Q: What does HSE06+BSE give for rhombohedral boron nitride (under 1.5 GPa)?
A: The E_B of the lowest-lying direct exciton is 0.786 eV, the energy of the lowest optically active exciton is 5.252 eV and the BSE refractive index at 589 nm is 2.216.
Experimentally, BN (F-43m) at ambient pressure has a refractive index of 2.1 (300 K, infrared). Experimentally, BN (hexagonal, P63/mmc) at ambient pressure has an exciton binding energy of 0.15 eV (approximate).